Calculated properties

PdAs₂O₆ in P3̄1m | HSE06 | calculated least direct gap: 3.53 eV
GeTe in Pnma | HSE06 | calculated least direct gap: 0.84 eV | calculated band gap with spin-orbit coupling: 0.48 eV | calculated least direct gap with spin-orbit coupling: 0.77 eV [experiment: GeTe (distorted rock salt, R3m): band gap = 0.6 eV]
K₄Zn₂GeSi in Amm2 | HSE06 | calculated least direct gap: 1.06 eV | calculated band gap with spin-orbit coupling: 0.74 eV
Rb₂Y₂UTe₆ in C2/m | HSE06 | calculated least direct gap: 1.98 eV
TaMnFeSi in F4̄3m | HSE06 | calculated least direct gap: 1.74 eV | calculated band gap with spin-orbit coupling: 1.20 eV | calculated least direct gap with spin-orbit coupling: 1.57 eV
Fr₄HgBi₂ in R3̄m | r²SCAN+rVV10 | calculated least direct gap: 0.64 eV | calculated band gap with spin-orbit coupling: 0.19 eV | calculated least direct gap with spin-orbit coupling: 0.19 eV
MoBrCl₃ in P1̄ | HSE06 | calculated least direct gap: 1.31 eV
K₂Ga₂Sb₂O₇ in P3̄m1 | HSE06 | calculated least direct gap: 4.70 eV | calculated band gap with spin-orbit coupling: 4.42 eV | calculated least direct gap with spin-orbit coupling: 4.69 eV
Ba3BiP in Pnma | HSE06 | calculated least direct gap: 1.24 eV | calculated band gap with spin-orbit coupling: 1.06 eV | calculated least direct gap with spin-orbit coupling: 1.06 eV
Ag₃P₁₁ in Cm | GW (G0W0 from r²SCAN) | calculated least direct gap: 1.88 eV | quasiparticle weight at valence top: 0.77 | quasiparticle weight at conduction bottom: 0.78 | calculated band gap with spin-orbit coupling: 1.47 eV | calculated least direct gap with spin-orbit coupling: 1.88 eV
Ag3Mg2F7 in I4/mmm | HSE06 | calculated least direct gap: 4.00 eV | calculated band gap with spin-orbit coupling: 3.50 eV
K₃PS₄ in Pnma | HSE06 | calculated least direct gap: 4.09 eV | calculated band gap with spin-orbit coupling: 4.09 eV
Ba₂AlMoO₆ in C2/m | HSE06 | calculated least direct gap: 1.60 eV
FrCuUS₃ in Cmcm | HSE06 | calculated least direct gap: 2.30 eV
ThFePN in P4/nmm | HSE06 | calculated least direct gap: 0.94 eV
Cs2AuF4 in P4/mmm | HSE06 | calculated least direct gap: 2.94 eV | calculated band gap with spin-orbit coupling: 2.83 eV
Cs₃Tm(PO₄)₂ in P3̄m1 | HSE06 (remark: 4f levels left out) | calculated least direct gap: 6.86 eV
ErPS in Pnma | HSE06 (remark: 4f levels left out) | calculated least direct gap: 0.68 eV
PbSe in Cmcm | GW (G0W0 from r²SCAN) | calculated least direct gap: 1.47 eV | quasiparticle weight at valence top: 0.77 | quasiparticle weight at conduction bottom: 0.80 | calculated band gap with spin-orbit coupling: 0.99 eV | calculated least direct gap with spin-orbit coupling: 1.03 eV [experiment: PbSe (Fm-3m): band gap = 0.28 eV (300 K, direct); PbSe (rocksalt, Fm-3m): smallest direct gap = 0.29 eV (300 K)]
CeTiV₂O₆ in P1 | HSE06 | calculated least direct gap: 2.06 eV
HoInSe₂ in R3̄m | HSE06 (remark: 4f levels left out) | calculated least direct gap: 2.04 eV
Rb₂AgCoO₄ in Amm2 | HSE06 | calculated least direct gap: 2.83 eV
HgGa₄As₄Se in R3m | GW (G0W0 from r²SCAN) | calculated least direct gap: 0.99 eV | quasiparticle weight at valence top: 0.75 | quasiparticle weight at conduction bottom: 0.77 | calculated band gap with spin-orbit coupling: 0.88 eV | calculated least direct gap with spin-orbit coupling: 0.88 eV
LiVSi2O6 in P21/c | HSE06 | calculated least direct gap: 3.42 eV